DFT results

Sn3ZrHf2N8 [P1, triclinic], V(N)^{0} (site 5 of 8), 28-atom cell by r2SCAN meta-GGA => net spin moment of the cell 1 μB, largest spin moment on one atom 0.097 μB
4H-SiC, C(Si)^{0} (site 2 of 2), 32-atom cell, C-rich by PBE+D3(BJ) => formation energy 3.27 eV
Sn2Li7 [Cmmm, orthorhombic], (100) facet, 9.7 Å film by DFT (PBEsol) => density of states within about 0.2 eV of the Fermi level 0.227 states/eV per atom
Al2V3TiC2 [P3m1, trigonal] by r²SCAN+rVV10 => density of states within about 0.4 eV of the Fermi level 0.482 states/eV per atom
wurtzite AlN [P63mc], (10-10) surface, 10.8 Å film by DFT (PBEsol) => calculated smallest direct gap 2.721 eV; vs measured: bulk AlN (wurtzite, P63mc): band gap 6.2 eV (298 K)
Nb3TaAsP3 [Cm, monoclinic], P(Nb)^{0} (site 1 of 3), 24-atom cell by r2SCAN meta-GGA => density of states within about 0.4 eV of the Fermi level 0.364 states/eV per atom
half-Heusler CoTiSb, (110) facet, 10.4 Å film by r2SCAN meta-GGA => electron affinity 4.10 eV
rucklidgeite (Bi2PbTe4) by r²SCAN+rVV10 => lattice constant a 4.448 Å, lattice constant c 42.82 Å, density 7.710 g/cm³, mean distance to the nearest neighbour 3.135 Å, mean spacing of the layers 14.27 Å; vs measured: a = 4.436, c = 41.636 Å (X-ray diffraction), density 7.93 g/cm³ (trigonal, X-ray density)